Calculated properties

## cubic Ba2O6SnZr in Fm-3m, cubic, substitutional Al impurity at the Sn site, 1 in every 4 substituted
r2SCAN meta-GGA results
a: 8.284 angstrom
mean distance between the dopant and its 6 nearest neighbours: 1.990 angstrom
relative change in volume per atom: -1.688 %

## A15 trimolybdenum silicide
DFT (PBEsol) results
a: 4.858 angstrom
expt.: a = 4.893 Å (polycrystal)

## half-Heusler BiCoHf, substitutional Ru impurity at the Co site, 1 in every 8 substituted
r2SCAN meta-GGA results
a: 6.180 angstrom
mean distance between the dopant and its 8 nearest neighbours: 2.722 angstrom
relative change in volume per atom: 1.822 %

## cubic BiRh2 in Fm-3m, cubic, substitutional Pb impurity at the Bi site, 1 in every 8 substituted
r2SCAN meta-GGA results
a: 6.165 angstrom
mean distance between the dopant and its 8 nearest neighbours: 2.683 angstrom
relative change in volume per atom: -0.028 %

## monoclinic C6MoSi5 in Cm, monoclinic, substitutional N impurity at the C site (site 6 of 6), 1 in every 18 substituted
r2SCAN meta-GGA results
a: 10.35 angstrom
lattice constant b: 3.079 angstrom
unit-cell parameter c: 8.998 angstrom
mean distance between the dopant and its 4 nearest neighbours: 1.917 angstrom
relative change in volume per atom: -0.349 %

## orthorhombic CN2Ti3 in Immm, orthorhombic
DFT (PBE) results
a: 3.021 angstrom
lattice constant b: 4.267 angstrom
unit-cell parameter c: 9.087 angstrom
ρ: 5.206 g/cm3
avg. NN distance rNN: 2.128 angstrom
minimum interatomic distance: 2.123 angstrom

## orthorhombic Ag3Cu3In2 in Pmm2, orthorhombic
DFT (PBEsol) results
a: 3.720 angstrom
lattice constant b: 4.115 angstrom
unit-cell parameter c: 8.206 angstrom

## trigonal Ga2SeTe in P3m1, trigonal
PBE+D3(BJ) results
a: 3.938 angstrom
unit-cell parameter c: 16.17 angstrom
ρ: 5.293 g/cm3
avg. NN distance rNN: 2.512 angstrom
average layer-to-layer distance: 8.085 angstrom